orthorhombic BrCuSe3 (Pmna)
functional: vdW-DF2
bulk modulus K: 20 GPa

Lu2O3 (Ia-3)
functional: PET-MAD, Reuss's bound at 300 K, on a structure that the potential relaxed and DFT didn't
bulk modulus K: 139 GPa
experiment: bulk modulus = 161 GPa (powder, sonic resonance)

GdB6 (Pm-3m)
functional: r²SCAN, Reuss's bound at 300 K
bulk modulus K: 170 GPa
experiment: bulk modulus = 190 GPa (single crystal, 298 K, X-ray compression)

Na (Im-3m)
functional: r²SCANh
bulk modulus K: 8 GPa
experiment: bulk modulus = 6.967 GPa (bcc, 298 K, annealed)

hexagonal tungsten carbide
functional: rVV10
bulk modulus K: 369 GPa
experiment: bulk modulus = 384 GPa (WC-type (Bh), given as compressive modulus)

NaCl-type hafnium carbide
functional: optB88-vdW
bulk modulus K: 244 GPa
experiment: bulk modulus = 241 GPa (298 K)

orthorhombic Bi2Pb3S6 (Cmcm)
functional: rev-vdW-DF2
bulk modulus K: 53 GPa

fluorite-type AuGa2
functional: revPBE
bulk modulus K: 62 GPa

cubic cesium (Cs) (Im-3m)
functional: HSE06+D3
bulk modulus K: 2 GPa
experiment: bulk modulus = 2 GPa (298 K, isothermal)

AlB2-type hafnium diboride
functional: BEEF-vdW
bulk modulus K: 256 GPa
experiment: bulk modulus = 282 GPa (powder, radial X-ray diffraction under pressure)

Mg2Si (Fm-3m)
functional: r²SCAN0
bulk modulus K: 60 GPa
experiment: bulk modulus = 55 GPa

scheelite-type BaMoO4 (I41/a)
functional: revTPSS
bulk modulus K: 58 GPa
experiment: bulk modulus = 56 GPa (scheelite, high-pressure synchrotron powder X-ray diffraction)

BIBO (bismuth triborate)
functional: PBE0, Reuss's bound, as under hydrostatic pressure
bulk modulus K: 32 GPa
experiment: bulk modulus = 38 GPa (high-pressure powder XRD)

cubic barium zirconate (Pm-3m)
functional: B3LYP
bulk modulus K: 156 GPa

fcc calcium (Fm-3m)
functional: B3LYP
bulk modulus K: 16 GPa
experiment: bulk modulus = 18.4 GPa (fcc)

cubic trichromium silicide (Cr3Si) (Pm-3n)
functional: DFT (LDA)
bulk modulus K: 283 GPa